Simulation summary

PtVS2Se2 (P3m1) by DFT-LDA => calculated band gap 0.0 eV
NiPd2PtGe4 (Pm) by PET-OMat-S (machine-learned potential) (remark: without LO-TO splitting) => highest phonon wavenumber at q = 0 (without LO–TO splitting) 243 cm-1
Fe2SrP4O14 (P-1) by PBE+U => length of lattice vector a 4.878 Å, b lattice parameter 7.175 Å, c-axis length 8.005 Å; vs observed: a = 4.795, b = 7.108, c = 7.83 Å (diffraction, on the paper's own axes)
AuSc2NaO4 (C2/m) by GGA-PBE (remark: doubtful) => directional harmonic mean hole mass ⟨1/mh*⟩⁻¹ 0.689 m_e
WMoN2 (Pmm2), -3% biaxial strain in the (100) plane by MACE-MPA-0 (machine-learned potential) => average volume per atom 10 Å³/atom
MoHfN2 (P4/mmm) by r²SCAN => DOS near EF (about ±0.2 eV) 0.617 states/eV per atom, ⟨vF⟩ 4.821 10⁵ m/s
W2GaCuO8 (P2), (001)-plane biaxial strain: -4.5%, cell clamped out of plane by MACE-MPA-0 (machine-learned potential) => strain energy Es 53.14 meV atom⁻¹, half-trace of the in-plane stress tensor (compression negative) -18.71 GPa
ordered Sn0.5Si0.5O2 (F-43m) by GW (G0W0@PBE) => calculated band gap 6.1 eV
Ge3Si3N8 (R3), -3.6% uniaxial strain along [0001] by GGA-PBEsol => electron effective mass 0.40 m_e
ZrTaS4 (P2/m) by rev-vdW-DF2 => average volume per atom 20 Å³/atom
NbTi2Zr4N7 (R-3m), under biaxial strain of -0.5% in the (0001) plane by MACE-MPA-0 (machine-learned potential) => strain energy Es 0.675 meV atom⁻¹, half-trace of the in-plane stress tensor (compression negative) -1.928 GPa
Pd6GeSi2 (P-6) by MACE-MPA-0 (machine-learned potential) => average volume per atom 15 Å³/atom
Cu2KBN2 (I4/mmm) by PET-OMat-S (machine-learned potential) => formation energy 0.0 eV/atom
HfZr2MoO8 (P-4m2) by SevenNet-0 (machine-learned potential) => bulk elastic modulus 171 GPa
GeSb2Se4, atomically thin sheet, uniaxially strained in-plane by -1%, normal to a shortest lattice vector by HSEsol => calculated minimum direct band gap 0.608 eV
Si2GeO6 (C2), under biaxial strain of -0.8% in the (010) plane by rigid-ion Morse (force field) => lowest ω_opt(Γ) (< 0 if imaginary) 143.7 cm-1
PbBaOS (R3m) by RPBE => electron effective mass 0.30 m_e
Si3As4 (P31c), (0001)-plane biaxial strain: -3.6%, cell clamped out of plane by GGA-PBEsol (remark: without LO-TO splitting) => highest phonon wavenumber at q = 0 (without LO–TO splitting) 429 cm-1
TiVCo2Si2 (Pmc21) by PET-OMat-S (machine-learned potential) => bulk elastic modulus 189 GPa
Hg2GeSe4 (I-4), under biaxial strain of +0.5% in the (100) plane by CHGNet 0.3.0+D3(BJ) (machine-learned potential) => average volume per atom 26 Å³/atom; vs observed: unstrained Hg2GeSe4 (I-4): volume 25.87 Å³/atom (150 K, diffraction)
cadmium chromium selenide spinel by r²SCAN => Voigt–Reuss–Hill shear modulus 27.87 GPa, VRH-averaged elastic modulus E 74.24 GPa, C11 98.14 GPa, C12 61.31 GPa, C44 36.79 GPa, largest local magnetic moment (spin contribution) 3.167 Bohr magnetons
cubic BaFeO3 (Pm-3m), +1% biaxial strain in the (001) plane by PW91 => DOS near EF (about ±0.2 eV) 0.231 states/eV per atom, near-EF spin polarization -22.22 %, largest local magnetic moment (spin contribution) 2.819 Bohr magnetons
divanadium nitride (I41/amd) by DFT-LDA (remark: without LO-TO splitting) => highest phonon wavenumber at q = 0 (without LO–TO splitting) 710 cm-1
HgZnTe2 (R3m), +2.4% biaxial strain in the (0001) plane, other dimensions held by GGA-PBEsol => calculated band gap 0.0 eV
zirconia (P42/nmc) by rigid-ion Morse (force field) (remark: doubtful) => average volume per atom 11 Å³/atom; vs observed: volume 11.13 Å³/atom (diffraction)
AlB3As4 (Imm2) by r²SCAN+D3(BJ) => density ρ 3.618 g/cm3, average nearest-neighbour interatomic distance 2.004 Å, length of lattice vector a 3.505 Å, b lattice parameter 15.09 Å, c-axis length 6.235 Å, first-shell ⟨d⟩ at the As site 2.006 Å
MoB2 (P63/mmc), +2.25% uniaxial strain along [1-100] by r²SCAN => mean strain normal to the load axis -0.391 %
Zr2Pb4Sb2O13 (Imm2), uniaxial strain ∥ [100]: -3.6% by rSCAN => electron effective mass 0.35 m_e
strontium titanate (Imma) by GGA-PBE => lowest ω_opt(Γ) (< 0 if imaginary) -132.6 cm-1, ε∞ (isotropic average) 6.349, static refractive index n(0) averaged over directions 2.520; vs observed: SrTiO3 (cubic perovskite, Pm-3m): electronic permittivity 5.1 (single crystal, ellipsometry); SrTiO3 (cubic, Pm-3m): refractive index 2.409 (at 589 nm, synthetic)
SnGeSSe (Pmc21), under biaxial strain of +1% in the (001) plane by optB88-vdW => directional harmonic mean hole mass ⟨1/mh*⟩⁻¹ 0.429 m_e, strain energy Es 1.164 meV atom⁻¹, half-trace of the in-plane stress tensor (compression negative) 0.693 GPa
ordered Cd0.5Zn0.5Te (R3m), under biaxial strain of -2.4% in the (0001) plane by GGA-PBE => length of lattice vector a 4.411 Å, c-axis length 22.63 Å, density ρ 5.657 g/cm3, average nearest-neighbour interatomic distance 2.706 Å, minimum first-shell distance around Cd 2.800 Å, largest Cd–ligand distance in the first coordination shell 2.844 Å
NiLa2S4 (I4/mmm), uniaxial strain ∥ [001]: -2% by GGA-PBE => mean strain normal to the load axis 0.491 %